{"formula": "ScPdAs", "sg": "F-43m", "xc": "LDA", "calculated smallest direct gap [eV]": 0.797}
{"formula": "MgCa2S3", "sg": "Immm", "xc": "HSE06", "calculated smallest direct gap [eV]": 4.266}
{"formula": "Cd4ZnS4Se", "sg": "R3m", "xc": "M05", "calculated smallest direct gap [eV]": 3.167}
{"formula": "CdHg2In3Sb3Te3", "sg": "Cm", "xc": "r2SCAN", "remark": "doubtful: the gap is so narrow that the bands may be crossed or inverted", "calculated smallest direct gap [eV]": 0.083}
{"formula": "CsKPtH2", "sg": "R3m", "case": "in the unit cell of CsRbPtH2", "xc": "RS-DDH", "calculated smallest direct gap [eV]": 4.378}
{"formula": "Pb3Sn3SeS5", "sg": "Cm", "case": "under biaxial strain of +1.5% in the (100) plane", "xc": "r²SCANh", "calculated smallest direct gap [eV]": 1.391}
{"formula": "CB4Cl6O", "sg": "R3m", "xc": "RS-DDH", "calculated smallest direct gap [eV]": 7.073}
{"formula": "Mg3BN3", "sg": "P63/m", "case": "at a pressure of 6 GPa", "xc": "DSH", "calculated smallest direct gap [eV]": 4.489}
{"formula": "Ti4S5Se3", "sg": "Pm", "case": "on the lattice of Zr4S5Se3", "xc": "optB88-vdW", "remark": "doubtful: a control may not isolate what it is meant to, or may not be quite as described", "calculated smallest direct gap [eV]": 0.485}
{"formula": "LaNaOTe", "sg": "P4/nmm", "xc": "HSE06", "calculated smallest direct gap [eV]": 3.265, "hole mass (harmonic mean over directions) [m_e]": 0.611}
{"formula": "InAlO3", "sg": "R3c", "xc": "HSE06", "calculated smallest direct gap [eV]": 4.123}
{"formula": "InGa2AlO6", "sg": "R-3", "case": "(0001) plane strained biaxially by +1.5%, remaining dimensions unchanged", "xc": "HLE16", "calculated smallest direct gap [eV]": 3.408}
{"formula": "Fr2ScInI6", "sg": "Fm-3m", "case": "in the unit cell of Fr2YInI6", "xc": "HSE06", "calculated smallest direct gap [eV]": 3.178}
{"formula": "Ba3SrHf2S8", "sg": "C2", "xc": "HSE06", "calculated smallest direct gap [eV]": 3.994, "hole mass (harmonic mean over directions) [m_e]": 1.620, "shear modulus (Hill average) [GPa]": 12.39, "Young's modulus (Hill average) [GPa]": 32.65, "Poisson's ratio (Hill average)": 0.318, "longitudinal speed of sound in a polycrystal [km/s]": 3.275}
{"formula": "Ga2Al2BP5", "sg": "R3m", "case": "under biaxial strain of +1% in the (10-10) plane", "xc": "HSEsol", "calculated smallest direct gap [eV]": 1.544}
{"formula": "KSbS2", "sg": "C2/c", "case": "uniaxial strain ∥ [010]: +1.5%", "measured": "unstrained KSbS2 (C2/c): band gap 1.67 eV (polycrystal, 300 K, database entry flagged as not calculated)", "xc": "B1WC", "calculated smallest direct gap [eV]": 2.486}